Crystal	Symmetry	Method	Atomic volume [Å^3/atom]	experiment
Rb2TlBr3	Immm	DFT-PBEsol	38.3	-
chalcopyrite cadmium germanium phosphide	-	DFT-HSE06	22.5	volume 22.15 Å³/atom (diffraction)